First-principles data

Within r2SCAN meta-GGA, a Ga atom (bonded to 4 O; 3.66 Å from the defect) at an O vacancy holding one H (charge +1; as H on metal; the missing O was bonded to 2 Ga and 1 Zn; nearest metals Ga at 1.6 Å, Zn at 2.6 Å, Ga at 2.7 Å, Ga at 2.9 Å and Ga at 3.1 Å) in a-In–Ga–Zn–O with cation ratio In:Ga:Zn = 1:2:1 (remark: such values missed their lab check; a learned potential made the glass) is found to have a C_Q(⁷¹Ga) of -21.0 MHz and a ηQ of 0.71. Within HSE06 hybrid DFT, a pair made of a fluorine self-interstitial and a fluorine self-interstitial (F_i–F_i) in CaF2 (space group Fm-3m, No. 225) (lowest formation energy configuration for each q) (remark: not checked against measurements) is found to have an Ω_rel at q = 0 of 16.9 Å3. Sn-O bond breaking by OH⁻(aq) in SnO2 modeled as a Sn(OH)F2-OSn(OH)3 cluster (1 M etchant, +3 explicit H2O, hydrolytic cleavage) was studied in PBE0-D3(BJ)/SMD//B3LYP-D4 (remark: this method missed its lab check; the metal has fewer neighbors than in many solids, so may react far more easily than its film; the metal may hold too few waters; ωB97M-V's barriers on metals are below measured ones; forms with a further bridge, which can be much lower, were left out), where its ΔG‡(25 °C, largest rise from reactants or any earlier minimum) equals 51.5 kJ/mol and its decadic logarithm of the Eyring–Polanyi rate per bond in s⁻¹ at 25 °C with etchant at 1 mol dm⁻³ equals 3.8. An O atom (bonded to 1 In, 2 Ga and 1 Zn; to 1 In, 1 Ga and 2 Zn without the defect; 3.99 Å from the defect) at an O vacancy (charge +2; the missing O was bonded to 1 In and 2 Zn; nearest metals Zn at 2.0 Å, In at 2.2 Å, Zn at 2.4 Å, Ga at 2.7 Å and Ga at 2.7 Å) in amorphous InGaZnO4 (a-InGaZnO4) was studied in r2SCAN meta-GGA (remark: not checked against measurements; a learned potential made the glass; without the cell's charged background, about 0.2 eV higher per unit of positive charge; with the core hole its sign may differ), where its O 1s BE shift (initial state only) vs. mean O BE of the defect-free film equals -0.17 eV and its initial-state O 1s core-level binding energy shift relative to the same atom in the defect-free structure equals 0.06 eV. Within transition-state theory on PBEsol with r2SCAN+rVV10's prefactor, a Hf adatom on Mo(211) (remark: the same calculation in r2SCAN+rVV10 missed its lab check on barriers; the prefactor is assumed, and may be tenfold off) is found to have an atomic exchange rate per path, adatom with surface atom, at 25 °C of 6e-14 s⁻¹, an atomic exchange rate per path, adatom with surface atom, at 100 °C of 7.9e-09 s⁻¹, an atomic exchange rate per path, adatom with surface atom, at 250 °C of 0.0054 s⁻¹ and an atomic exchange rate per path, adatom with surface atom, at 400 °C of 9.3 s⁻¹. the second transition state in the aqueous cleavage of the Ge-O bond of Ge(OH)3-OSiH3 (a cluster model of SiGe's oxide) by OH⁻ (2 further explicit waters, etchant at 1 mol/L, associative path; at this point: Ge-O breaks) was studied in B3LYP-D4/C-PCM, where its Ge-O bond distance (bond to the leaving group) equals 2.599 angstrom and its modulus of the imaginary frequency ωi equals 70 cm^-1. A pair made of an aluminum atom occupying a silicon lattice site and a missing oxygen atom (AlSi–VO) in alpha-quartz SiO2 (space group P3_221, No. 154) (net spin moment: 1 μB for charge 0, 0 μB for charge -1) was studied in HSE06 hybrid DFT (remark: one charge is never the lowest (negative U); such values missed their lab check), where its emission linewidth at 0 K for electron capture by the 0 charge state equals 0.79 eV and its PL band width W(0 K) for hole capture by the -1 state equals 0.70 eV. The recoil ejection of MgF4 from the surface of clean MgO(100) after replacing O with 2 F at 11.4 nm⁻² (MgF4 kicked as a unit along the outward surface normal, shared ligands included, bound by 1 Mg-F and 7 F-Mg bonds, Mg 0.45 Å below the topmost atom, 1.41 nm² supercell, T = 0 K, one 23.88 eV recoil trajectory) was studied in r2SCAN molecular dynamics (remark: the fragment may still share charge with the slab where its flight was stopped), where its magnetization integrated over the atomic spheres of the MgF4 at 70.64 fs equals 0.00 μB and its magnetization integrated over the atomic spheres of the MgF4 at 83.99 fs equals 0.00 μB. S replacing Si at the (114)[1-10] STGB in C11b MoSi2 (solute on the Si site 2.0 Å away from the interface plane, boundary area of 0.81 nm² per solute atom) was studied in r2SCAN meta-GGA (remark: not checked against measurements), where its energy change on moving the solute from a substitutional site in bulk MoSi2 to the segregation site equals -0.88 eV. SnCu3 (space group Pmmn, No. 59) (D0ₐ-type (b < c < a), shear on the (001) plane in the [010] direction, all other stresses relaxed to zero) was studied in r2SCAN meta-GGA, where its initial shear modulus equals 58 GPa. The Ga knock-on in ordered In0.5Ga0.5As (CuAu-type ordered zincblende, As_4 first-neighbour shell, 144 atoms, T = 0 K, direction about 3° from [001] and 55° to the closest bond, passing 1.9 Å from the As atom 4.6 Å ahead) was studied in r2SCAN molecular dynamics, where its largest single-atom E_kin excluding the struck atom, following a recoil of 6.91 eV equals 0.6 eV, its largest single-atom E_kin excluding the struck atom, following a recoil of 8.29 eV equals 0.6 eV, its largest single-atom E_kin excluding the struck atom, following a recoil of 9.95 eV equals 0.7 eV, its largest single-atom E_kin excluding the struck atom, following a recoil of 11.9 eV equals 1.2 eV, its largest single-atom E_kin excluding the struck atom, following a recoil of 13.1 eV equals 1.9 eV and its largest single-atom E_kin excluding the struck atom, following a recoil of 14.3 eV equals 2.8 eV. The etch step (*Ge)2(*GeH)Ge(OCH3) + HF(g) → (*Ge)2GeF(OCH3) + *GeH2 (HF breaking the Ge-Ge dimer bond) on Ge(100)-(2×1):H with one H per dimer atom (cell area 1.28 nm²) was studied in HSE06-D3(BJ)//r2SCAN+rVV10 (remark: not checked against measurements), where its binding energy of the reactant to the surface (negative if bound) equals -0.54 eV and its product energy minus the sum of the isolated reactant energies equals -0.44 eV. Within LC-ωPBE-D3(BJ)/SMD//B3LYP-D4, the H2O2-mediated cleavage of the Si-N bond of the silicon nitride cluster model SiF3-N(SiH3)2 in water, the O-O bond of H2O2 staying intact (explicit solvation by 3 further H2O, 1 mol dm⁻³ etchant, by an associative mechanism) (remark: this method missed its lab check; ωB97M-V's Si-N barriers are far below those from measured etch rates) is found to have a ΔG‡(25 °C, largest rise from reactants or any earlier minimum) of 49.5 kJ/mol and a decadic logarithm of the Eyring–Polanyi rate per bond in s⁻¹ at 25 °C with etchant at 1 mol dm⁻³ of 4.1. Within r2SCAN ΔSCF, an O atom (neighbours Zn at 1.95 Å (which has 4 O), Zn at 1.99 Å (4 O), In at 2.14 Å (5 O), In at 2.52 Å (6 O); 3.9 Å from the defect) at an O vacancy (charge +2; the missing O was bonded to 4 In; nearest metals In at 2.3 Å, In at 2.4 Å, In at 2.5 Å, In at 2.8 Å and Zn at 3.4 Å) in a-In-Zn-O (cation ratio In:Zn = 2:1) (remark: not checked against measurements; a learned potential made the glass; without the cell's charged background, about 0.2 eV higher per unit of positive charge) is found to have an EB(O 1s) − ⟨EB(O 1s, defect-free film)⟩ of 0.16 eV. Within HSE06 hybrid DFT, a pair made of an indium atom occupying a gallium lattice site and an interstitial hydrogen atom (In_Ga–H_i) in GaN (lowest formation energy configuration for each q) (remark: not checked against measurements) is found to have a charge-state transition level (-1/+1) referenced to the VBM of 2.83 eV, a dε(+1/-1)/dP, referenced to the VBM of 2 meV/GPa and a pressure coefficient of the (+1/-1) transition level relative to the conduction band, as depth below the CBM of 36 meV/GPa. Within PBE0-D3(BJ)//ωB97X-D3(BJ), the reactant complex of the gas-phase insertion Ti(N(CH3)2)2Cl2 + SiCl2 → Ti(N(CH3)2)2(SiCl3)Cl (singlet) (remark: not checked against measurements) is found to have a ΔH(298 K) relative to separated reactants of -46.8 kJ/mol. Within DFT (PBEsol), interstitial He in Nb (space group Im-3m) (in the lowest form on its migration path) (remark: this method missed its lab check) is found to have a P_min, lowest principal value of the elastic dipole tensor Pij (P > 0 for expansion) of 6.7 eV, a middle principal value of the elastic dipole tensor Pij (positive = expands the crystal) of 6.7 eV and a maximum eigenvalue of the elastic dipole tensor Pij (positive = expansive) of 7.9 eV. Within r2SCAN with a full core hole, an O atom (of a hydroxyl; neighbours Ga at 1.93 Å (which has 5 O), In at 2.23 Å (6 O); H at 0.987 Å; 0.99 Å from the defect) at interstitial H (charge +1; as a hydroxyl; nearest metals Ga at 2.4 Å, In at 2.6 Å, Ga at 2.7 Å, Ga at 3.1 Å and Ga at 3.2 Å) in amorphous In-Ga-Zn oxide (In:Ga:Zn = 3:2:1) (remark: such values missed their lab check; a learned potential made the glass; includes a lasting rearrangement of the glass) is found to have a shift in the O K-edge absorption threshold with respect to the same atom without the defect of 1.99 eV and an O K-edge XAS centroid shift vs. the same atom in the defect-free structure of 0.90 eV. La on Al's site next to interstitial O in α-Al2O3 (space group R-3c) (charge +1, spin 1/2, about C1 symmetry, nucleus: Al with 6 O at 1.77 to 1.96 Å, 1.78 Å from the atom with the most spin) was studied in PBEsol on HSE06 geometries (remark: the isotropic part lacks core polarization), where its ²⁷Al Fermi contact coupling A_iso equals -10.7 MHz and its ²⁷Al anisotropic hyperfine constant b (A∥ = a + 2b) equals 1.26 MHz. A Cl atom (in Cl2Sn; bonded to Sn, and to Si of the surface; one of 2 alike) of reacted SnCl4 (split into Cl2Sn (on Co and Si) and 2 × Cl (on Co and Si)) on clean Si-Co-Si trilayer-terminated CoSi2(111) (at a coverage of 0.91/nm²) was studied in r2SCAN ΔSCF on r2SCAN+rVV10 geometries (remark: not checked against measurements; other products may be lower), where its Cl 2p3/2 binding energy shift relative to Cl bonded to Sn in gas-phase SnCl4 (work function of the adsorbate-free surface added) equals -2.36 eV, its Cl 2p3/2 BE shift, initial-state part (adsorbate-free surface WF added, reference: Cl bonded to Sn in gas-phase SnCl4) equals 0.29 eV and its electronic relaxation part of the work-function-corrected chlorine 2p3/2 XPS shift vs. Cl attached to Sn in SnCl4 vapour (Φ of the adsorbate-free surface added) equals -2.65 eV. Within r2SCAN+rVV10, the reaction Si-O + HCl → Si-Cl + H-O of one molecule with one Si-O bond in amorphous SiO_x (x = 1.5) in a supercell of composition Si44O66 (at one 1.63 Å bond picked as typical, with the attacked Si bonded to 3 O and 1 Si, and the leaving O to 2 Si at an angle of 146° to the bond, before the molecule comes) (remark: the glass is a bond-switching model) is found to have a net charge on the attacked Si by Bader partitioning of 2.58 e and a net Bader charge on the departing O of -1.65 e. A Zn atom (neighbours O at 1.92, 2.03 and 2.07 Å; H at 1.60 Å; nearest metal Zn at 2.56 Å; 1.6 Å from the defect) at interstitial H (charge -1; as H on metal; nearest metals Zn at 1.6 Å, Zn at 1.8 Å, Ga at 2.9 Å, Zn at 3.2 Å and Zn at 3.3 Å) in a-Ga-Zn-O (cation ratio Ga:Zn = 1:1) was studied in r2SCAN meta-GGA (remark: not checked against measurements; a learned potential made the glass; usually not the lowest form at this charge; without the cell's charged background, about 0.2 eV higher per unit of positive charge; with the core hole its sign may differ), where its Zn 1s BE shift (initial state only) vs. mean Zn BE of the defect-free film equals 0.37 eV and its initial-state Zn 1s core-level binding energy shift relative to the same atom in the defect-free structure equals -0.02 eV. Within ωB97X-D3(BJ), the exchange reaction Rh(CH2CHCH2)3(g) + TiCl4(g) → Rh(CH2CHCH2)2Cl(g) + Ti(CH2CHCH2)Cl3(g) is found to have a molar reaction entropy ΔrS at T = 298 K and p = 1 bar of 47.2 J/(mol K) and a ΔZPE_rxn of -4.0 kJ/mol. gaseous RhF(CO)2 (name: dicarbonylfluororhodium) was studied in G0W0@ωB97X-D3(BJ)//ωB97X-D3(BJ) (remark: not checked against measurements), where its negative of the energy of occupied level 1 relative to vacuum, counted from the highest, degenerate levels grouped equals 9.5 eV, its negative of the energy of occupied level 2 relative to vacuum, counted from the highest, degenerate levels grouped equals 10.1 eV, its negative of the energy of occupied level 3 relative to vacuum, counted from the highest, degenerate levels grouped equals 10.9 eV, its negative of the energy of occupied level 4 relative to vacuum, counted from the highest, degenerate levels grouped equals 13.2 eV, its negative of the energy of occupied level 5 relative to vacuum, counted from the highest, degenerate levels grouped equals 13.8 eV and its negative of the energy of occupied level 6 relative to vacuum, counted from the highest, degenerate levels grouped equals 16.7 eV. Within DD-r2SCAN, Sb on Hf's site in HfSiO4 (space group I41/amd) (net spin 1 μB at charge 0 and 0 μB at charge -1) (remark: one charge is never the lowest (negative U); such values missed their lab check) is found to have a vertical optical emission energy, conduction band to defect, charge 0 before capture of 3.33 eV, a vertical electron photoionization energy of the defect in charge state -1 of 5.86 eV, a vertical luminescence energy for valence-band hole capture, initial defect charge -1 of 2.72 eV and a vertical hole photoionization energy of the defect in charge state 0 of 5.25 eV. the elementary step Al(CH3O)(CH3)* → Al(CH3)* + CH3O* on the Al-terminated D0₂₃-ZrAl3(110) slab was studied in r2SCAN+rVV10//rev-vdW-DF2 (remark: the same calculation in rev-vdW-DF2 missed its lab check), where its transition-state energy relative to the adsorbed reactant equals 0.61 eV. A pair made of a nitrogen atom occupying a carbon lattice site and a silicon-on-carbon antisite (NC–SiC) in 4H-SiC (space group P6_3mc, No. 186) (4H phase, +1 charge state, occupying two C sites, one coordinated by 4 Si at 1.89 Å and the other by 4 Si at 1.88–1.90 Å) was studied in r2SCAN meta-GGA (remark: such values missed their lab check; the frozen core may make Si's shifts 10 to 20% too large), where its initial-state Si 2p BE shift vs. pristine bulk (one atom, 1.3 Å from defect center) equals 0.54 eV, its initial-state Si 2p BE shift vs. pristine bulk (one atom, 1.6 Å from defect center) equals -2.40 eV, its ΔEB(Si 2p) relative to the perfect crystal (initial state, mean of 2 atoms 2.4 Å from the defect centre) equals 1.11 eV, its ΔEB(Si 2p) relative to the perfect crystal (initial state, mean of 2 atoms 2.7 Å from the defect centre) equals -0.22 eV, its initial-state Si 2p BE shift vs. pristine bulk (one atom, 3.3 Å from defect center) equals 0.95 eV and its initial-state Si 2p BE shift vs. pristine bulk (one atom, 3.6 Å from defect center) equals -0.25 eV. Within r2SCAN+rVV10, the etch step (*Si)3Si(OH) + HF(g) + HF(g) → (*Si)2SiF(OH) + *SiH + HF(g) (HF breaking the Si-Si back bond, with a second HF as the proton's relay) on Si(111), with one OH on each top Si atom (1.15 nm² cell) is found to have a ZPE(TS) − ZPE(adsorbed reactant) of -0.17 eV, a zero-point energy correction to the TS energy with respect to the isolated reactants of -0.01 eV, a zero-point energy correction to the co-adsorption energy of the two reactant molecules of 0.16 eV and a change in zero-point energy from isolated reactants to isolated products of 0.04 eV. A Zn atom (bonded to 4 O; 2.78 Å from the defect) at interstitial H (charge -1; as H on metal; nearest metals Zn at 1.7 Å, In at 1.8 Å, Zn at 2.8 Å, Ga at 3.1 Å and In at 3.2 Å) in a-In–Ga–Zn–O with cation ratio In:Ga:Zn = 3:1:1 was studied in LAK on r2SCAN geometries (remark: such values missed their lab check; a learned potential made the glass; usually not the lowest form at this charge), where its ⁶⁷Zn C_Q equals 34.6 MHz. An S atom (bonded to O and Cl, and to O of the surface; accepting an H bond from O) of intact adsorbed SOCl2 on hydroxylated monoclinic HfO2(-111), with 2.3 terminal OH and 2.3 bridging OH per nm² (coverage 0.76 per nm²) was studied in r2SCAN on r2SCAN+rVV10 geometries (remark: partly dissociated, with a bond stretched by over 18%; at best metastable, as a reacted form is lower; less sure, as electrons probably drifted into a level that the hole pulls down), where its Bader charge on S in the core-hole state, including the charge of the hole equals 1.68 e and its change in adsorbate Bader electron population from the ground state to the core-hole state (overestimates electron transfer) equals 0.64. Experimentally, Co (hcp, P63/mmc) has a work function of 4.92 eV (He I UPS). The (11-20) surface of Co (space group P63/mmc) (16.0 Å slab, relaxed in the 1×1 cell, cut between atomic planes 1.23 Å apart) was studied in DFT (PBEsol), where its vacuum work function equals 4.5 eV. A Si atom (in H2ISi; bonded to 2 H and I, and to As of the surface) of reacted SiH2I2 (split into H2ISi (on As) and I (on Ga)) on bare GaAs(110) (coverage 0.74 per nm²) was studied in PBEsol ΔSCF on r2SCAN+rVV10 geometries (remark: its lab check passed, but had no case like this; other products may be lower), where its Si 2p3/2 binding energy (referenced to the vacuum level of the adsorbate-free surface, calibrated to one measured line) equals 106.04 eV.